Benchmark for Ho2Mo2C3 (C2/m)

Volume: expt.: 14.50 Å³/atom (diffraction) | calculated: DFT-r2SCAN 14.59 Å³/atom